β-GaS (+3% uniaxial deformation along [11-20]) was studied in HSE06+D3, where its cell volume per atom equals 22.3 Å^3/atom. In the lab, unstrained GaS (P63/mmc) shows a volume of 21.57 Å³/atom (diffraction).